When hexagonal Hf5Si3 (P63/mcm) is calculated with DFT-PBEsol, the mean formation energy of a set of vacancies is 2.38 eV.

When tetragonal RuBi2O6 (P42/mnm) is calculated with DFT-r2SCAN, the largest atomic magnetic moment is 1.20 μ_B, the μ_0M_s is 0.00 T, the spin polarization ratio at the Fermi energy (absolute value) is 0.00 % and the magnetic energy difference ΔE = E_other − E_FM (lowest-energy other order) is -14 meV per magnetic atom.

When monoclinic RhZnLa2O6 (P21/c) is calculated with DFT-r2SCAN, the incompressibility is 165 GPa.

We ran DFT-r2SCAN on orthorhombic Cr7AgN16 (Amm2) and found that its calculated E_gap is 0.00 eV.

We ran DFT-HSE06 on trigonal K3TlTe2O6 (P-3) and found that its magnetic moment per atom is 0.00 μB/atom.

When Rb2AgIn7 (P4mm) is calculated with DFT-r2SCAN, the formation energy per atom is -0.19 eV per atom.

We ran r2SCAN+rVV10 on MoSb2O4(TeO3)2 (C2/c) and found that its shear modulus is 14 GPa and its elastic modulus is 38 GPa.

We ran DFT-r2SCAN on the (131) surface of TaNb5C6 (C2/m) (remark: on (131), N next to Ta, H to C) and found that its r2SCAN energy of NH3 fragments coadsorbed on neighboring sites is -0.03 eV.

When tetragonal Mo2N(001) (I41/amd) is calculated with RPBE, the adsorption energy of intact H2O (RPBE) is -0.32 eV.

When tetragonal Mg7Ag16TlO32 (I-4) is calculated with DFT-r2SCAN, the density is 6.68 g cm⁻³, the energy relative to the most stable decomposition products is 81 meV/atom, the cohesive energy is 3.47 eV per atom and the electronic density of states at the Fermi level N(E_F) is 0.16 per eV per atom.

When rhombohedral IrCa4O6 (R-3c) is calculated with DFT-HSE06, the calculated E_gap is 1.31 eV.

When orthorhombic GaMgAgSe3 (C2221) (carriers: holes) is calculated with DFT-HSE06, the m_h* in the lightest direction (HSE06) is 1.06 m_0, the maximum effective mass of holes over all directions with the HSE06 hybrid functional is 1.26 m_0, the assured hole DOS mass m_dh calculated with the HSE06 hybrid functional is 0.94 m_0, the valence band complexity factor N_v*K* from HSE06 is 1.0, the assured p-type complexity factor at the HSE06 level is 0.8 and the minimum vertical separation between the two highest valence bands near the VBM (HSE06) is 0.10 eV.

When orthorhombic Y3O4Br (Cmcm) is calculated with an estimate of Ce³⁺'s light (r2SCAN+U ΔSCF and a learned potential's force constants, scaled to measurement), the estimated E_em (Ce³⁺, 5d→4f) is 3.21 eV.

When monoclinic Ta2TiSe4 (C2/m) is calculated with DFT-PBEsol, the mean atomic volume is 19.1 Å³ per atom.

When monoclinic Sc3Sb2Se (C2/m) is calculated with DFT-r2SCAN, the shear modulus is 46 GPa and the elastic modulus is 114 GPa.

We ran DFT-r2SCAN on LaMgPd (P-62m) and found that its formation energy per atom is -0.66 eV per atom.

We ran DFT-HSE06 on Cu2GeTe2S (Cc) and found that its calculated E_gap is 0.48 eV.

We ran DFT-r2SCAN on hexagonal ZnErGe (P63/mmc) and found that its formation energy per atom is -0.70 eV per atom.

We ran the study of a defect in DD-RSH-CAM (with r2SCAN's lattice and size correction) on Zn_O in Zn2SiO4-IV and found that its DD-RSH-CAM donor transition level below the conduction band minimum is 1.07 eV, its E_A − E_VBM of the defect (DD-RSH-CAM) is 6.72 eV and its min(E_T − E_V, E_C − E_T) for the deepest defect level in DD-RSH-CAM is 2.92 eV.

We ran DFT-r2SCAN on Ca12Ga14O33 (I-4) and found that its mean atomic volume is 15.6 Å³ per atom.

When monoclinic CdAg2SiS4(110) (Pc) is calculated with DFT-r2SCAN, the surface formation energy is 0.30 J m⁻².

We ran DFT-HSE06 on orthorhombic GaCaP (Pnma) and found that its calculated E_gap is 0.00 eV.

We ran r2SCAN+rVV10 with independent particles and G0W0's gap, at 589 nm on triclinic Re3Se4Cl (P-1) (gap: G0W0, wavelength: 589, thickness: 500) and found that its real part of the refractive index at 589 nm (provided the direct gap exceeds the photon energy) is 4.03 and its double refraction at 589 nm (if that is longer than the direct-gap wavelength) is 0.754.

We ran DFT-r2SCAN on hexagonal Mn2Hf (P63/mmc) and found that its mean atomic volume is 15.8 Å³ per atom. In the lab, it shows a volume of 14.79 Å³/atom (diffraction).